{"formula": "Al₈PtHgGd₂Ge₄", "sg": "C2/m", "xc": "DFT-HSE06", "atomic volume [A^3/atom]": 20}
{"formula": "cadmium ruthenium oxide (Cd₂Ru₃O₈)", "sg": "C2/m", "xc": "DFT-HSE06", "remark": "doubtful", "atomic volume [A^3/atom]": 12}
{"formula": "YBO₂Se", "sg": "Cmc2₁", "xc": "DFT-HSE06", "atomic volume [A^3/atom]": 19}
{"formula": "Hf-Ru-Al compound Hf₂RuAl₃", "sg": "P6₃/mmc", "case": "+2.4% uniaxial strain along [11-20]", "xc": "HSEsol", "atomic volume [A^3/atom]": 17}
{"formula": "Kr", "sg": "P6₃/mmc", "xc": "r2SCAN+D4", "atomic volume [A^3/atom]": 47}
{"formula": "vanadium manganese silicide (V₅MnSi₂)", "sg": "P4̄m2", "case": "+1.5% uniaxial strain along [001]", "xc": "DFT-r2SCAN", "atomic volume [A^3/atom]": 12}
{"formula": "Ta-Co-Al compound Ta₂Co₂Al", "sg": "P4/mbm", "case": "+1.5% biaxial strain in the (001) plane", "xc": "DFT (LDA)", "atomic volume [A^3/atom]": 14}
{"formula": "Ag₂SbInTe₄", "sg": "C2", "xc": "DFT-PBEsol", "remark": "doubtful: it relaxed to a cell whose proportions differ from the given one's by over 8%", "atomic volume [A^3/atom]": 35}
{"formula": "wurtzite InAs", "case": "+1% uniaxial strain along [0001]", "xc": "GFN1-xTB (tight binding)", "atomic volume [A^3/atom]": 28, "experiment": "unstrained InAs (F-43m): volume = 27.79 Å³/atom (diffraction)"}
{"formula": "Hf-Ir-Al compound HfIr₅Al₄", "sg": "P4/mmm", "case": "+0.75% uniaxial strain along [001]", "xc": "mBEEF", "atomic volume [A^3/atom]": 14}
{"formula": "CdSn₄Se₂Te₃", "sg": "R3m", "xc": "DFT-r2SCAN", "atomic volume [A^3/atom]": 30}
{"formula": "Hf3SnSe8", "sg": "R-3m", "xc": "rev-vdW-DF2", "atomic volume [A^3/atom]": 26}
{"formula": "BaInP", "sg": "P63/mmc", "xc": "PET-OMat-S (machine-learned potential)", "atomic volume [A^3/atom]": 31}
{"formula": "potassium platinum gold oxide (K₅PtAuO₂)", "sg": "P4/mmm", "xc": "MACE-MPA-0 (machine-learned potential)", "atomic volume [A^3/atom]": 30}
{"formula": "potassium cadmium chloride (K₂CdCl₄)", "sg": "C2/m", "xc": "MS1", "atomic volume [A^3/atom]": 29}
{"formula": "Mn-Fe-Co compound MnFe₃Co₃", "sg": "Fmm2", "case": "-1.2% uniaxial strain along [010]", "xc": "MACE-MPA-0 (machine-learned potential)", "atomic volume [A^3/atom]": 11}
{"formula": "yttrium aluminum oxide (Y₃AlO₆)", "sg": "R3", "xc": "DFT-r2SCAN", "atomic volume [A^3/atom]": 13}
{"formula": "samarium iron silicide (SmFeSi)", "sg": "P4/nmm", "xc": "PET-OMat-S (machine-learned potential)", "atomic volume [A^3/atom]": 19}
{"formula": "ordered Hg₀.₄Zn₀.₆S", "sg": "R3m", "case": "-2% uniaxial strain along [1-100]", "xc": "Stillinger-Weber (force field)", "atomic volume [A^3/atom]": 22}
{"formula": "Y-Pd-Al compound Y₃Pd₂Al₇", "sg": "R3̄m", "case": "+1% uniaxial strain along [0001]", "xc": "DFT-PBEsol", "atomic volume [A^3/atom]": 19}
{"formula": "SiBr₄", "sg": "C2/c", "case": "at 8 GPa", "xc": "r2SCAN+D3(BJ)", "atomic volume [A^3/atom]": 24, "experiment": "SiBr4 (P21/c) at ambient pressure: volume = 33.91 Å³/atom (147 K, diffraction)"}
{"formula": "cesium indium fluoride (Cs₂InF₅)", "sg": "P4/mmm", "case": "+0.75% biaxial strain in the (001) plane", "xc": "DFT-PBEsol", "atomic volume [A^3/atom]": 23}
{"formula": "Hf-Co-Cu compound Hf₄CoCu₃", "sg": "Pmm2", "xc": "DFT-r2SCAN", "atomic volume [A^3/atom]": 16}
{"formula": "Sn₆Se₅Te", "sg": "P3̄m1", "xc": "DFT-PBEsol", "atomic volume [A^3/atom]": 27}